Simulation summary

PBE0@PBE predicts that zinc-blende SiC (biaxially strained by +1.5% in the (111) plane) has a theoretical VBM–CBM gap of 2.8 eV. In the lab, unstrained SiC (β (cubic, diamond-type), F-43m) shows a band gap of 2.2 eV.

DFT-r2SCAN predicts that a two-dimensional (2D) nanosheet of HfS2 (biaxial in-plane strain ε = +1.5%) has a theoretical VBM–CBM gap of 1.9 eV.

HSE06@PBE predicts that cubic K3Sb (P = 1 GPa) has a theoretical VBM–CBM gap of 2.1 eV. As measured, K3Sb (cubic, Fm-3m) has a band gap of 1.4 eV (p-type photocathode).

DFT-r2SCAN predicts that Al8Te4Se3S (P3m1) (-3.6% biaxial strain in (0001), no Poisson relaxation) has a theoretical VBM–CBM gap of 0.9 eV.

DFT-PBEsol predicts that KI (Cmcm) has a theoretical VBM–CBM gap of 3.5 eV. When KI (Fm-3m) is measured, the band gap is 6.3 eV (direct).

DFT-PBEsol gives BaMnPAs (I4/mmm) (biaxially strained by -1.6% in the (110) plane) a theoretical VBM–CBM gap of 0.0 eV.

DFT-r2SCAN gives Pb2ZrNbO6 (P4/mmm) (at 12 GPa) a theoretical VBM–CBM gap of 0.0 eV.

DFT-PBE gives Y4PN3 (Pm-3m) a theoretical VBM–CBM gap of 0.0 eV.

GW (G0W0 from PBE) predicts that Ga3AlN4 (P3m1) has a theoretical VBM–CBM gap of 3.3 eV. Experimentally, Ga3AlN4 (alloy, P63mc) has a band gap of 3.95 eV (film, 106 nm, 300 K, spectroscopic ellipsometry).

GW (G0W0 from PBEsol) predicts that KLaSTe (R3m) has a theoretical VBM–CBM gap of 2.6 eV.

HSE06+D3(BJ) gives Mg4As2O9 (P-3c1) a theoretical VBM–CBM gap of 4.9 eV.

DFT (LDA) gives PbAs (P-6m2) a theoretical VBM–CBM gap of 0.0 eV.

GW (G0W0 from PBE) gives GeS (R3m) (biaxially strained by -1.5% in the (0001) plane) (remark: doubtful: the gap is so narrow that the bands may be crossed or inverted) a theoretical VBM–CBM gap of 0.1 eV. In experiments on unstrained GeS (Pnma), the band gap is 1.7 eV (approximate value).

HSE06@PBE gives Ta2O5 (Pmm2) a theoretical VBM–CBM gap of 3.9 eV. Measurements on Ta2O5 (phase not stated) find a band gap of 4.2 eV (300 K).

LAK gives MgGeN2 (R3m) (biaxially strained by -2% in the (0001) plane) a theoretical VBM–CBM gap of 1.0 eV. As measured, MgGeN2 (Pna21) has a band gap of 4.28 eV (film, optical transmittance).

PBE+D3(BJ) gives SbAs7 (Pm) (+1.5% biaxial strain in (100), no Poisson relaxation) a theoretical VBM–CBM gap of 0.0 eV.

HSEsol predicts that a two-dimensional (2D) nanosheet of WMoTe4 has a theoretical VBM–CBM gap of 0.0 eV.

HSE06@PBE predicts that wurtzite MgO (P6_3mc) (P = 6 GPa) has a theoretical VBM–CBM gap of 5.2 eV. As measured, MgO (Fm-3m) at ambient pressure has a band gap of 7.8 eV (direct).

DFT (LDA) gives MnPdPt2 (P4mm) a theoretical VBM–CBM gap of 0.0 eV.

DFT-PBEsol predicts that TaTiRu2Rh2Co2 (Pmmm) has a theoretical VBM–CBM gap of 0.0 eV.

optB86b-vdW predicts that CdCuO2 (R3m) has a theoretical VBM–CBM gap of 0.0 eV.

AM05 gives Hg4SeTe3 (R3m) a theoretical VBM–CBM gap of 0.0 eV.

PBE0 predicts that HfSSe (R3m) (ε_[1-100] = +2%, uniaxial) has a theoretical VBM–CBM gap of 1.7 eV.

DFT-PBEsol predicts that TaNbO4 (P2_1/c) (ε_[100] = +3%, uniaxial) has a theoretical VBM–CBM gap of 0.0 eV.

PBE+U gives KFeHf2O6 (Amm2) a theoretical VBM–CBM gap of 1.5 eV.

PW91 predicts that TaNbRu2 (Pmmm) has a theoretical VBM–CBM gap of 0.0 eV.

PBEsol+D3(BJ) gives CdHg3SeTe3 (P4/mmm) a theoretical VBM–CBM gap of 0.0 eV.

DFT-PBEsol predicts that LiAs (P6_3/mmc) has a theoretical VBM–CBM gap of 0.0 eV.

HSE06@PBE predicts that cubic BAs (F-43m) (biaxially strained by -1.6% in the (001) plane) has a theoretical VBM–CBM gap of 1.6 eV. In experiments on unstrained BAs (zincblende, F-43m), the band gap is 1.82 eV.

DFT-HSE06 gives a sheet of TiBr3 a theoretical VBM–CBM gap of 2.5 eV.

GW (G0W0 from PBE) predicts that MgZnO2 (P4/mmm) (uniaxial strain ∥ [110]: -2.4%, transverse dimensions constant) has a theoretical VBM–CBM gap of 3.1 eV. As measured, Mg0.5Zn0.5O (alloy) has a band gap of 4.5 eV (film, metastable solid solution).

DFT (LDA) predicts that Ta4NbN5 (P-6m2) has a theoretical VBM–CBM gap of 0.0 eV.